Calculated properties

formula; space group; theory; volume per atom [Å³ per atom]; experiment
Ag16ScGa7B8Se32; I-4; HSE06; 22.3; -
Na4Ge2Te5; P-1, triclinic; r2SCAN+rVV10; 30.4; volume 31.18 Å³/atom (diffraction)
HgIn2SnP4; I-42m; HSE06+D3; 24.5; -
W2CuAl5; P4/mmm, tetragonal; r2SCAN+rVV10; 14.4; -
potassium tetrathiophosphate; Pnma, orthorhombic; r2SCAN; 27.2; volume 26.93 Å³/atom (diffraction)
Y7SbS5; Cmcm; PBEsol; 22.1; -
Zn(IO3)2; P21; HSE06; 15.4; -
clinopyroxene ZnSiO3; C2/c; r2SCAN+rVV10; 10.9; volume 11.05 Å³/atom (diffraction)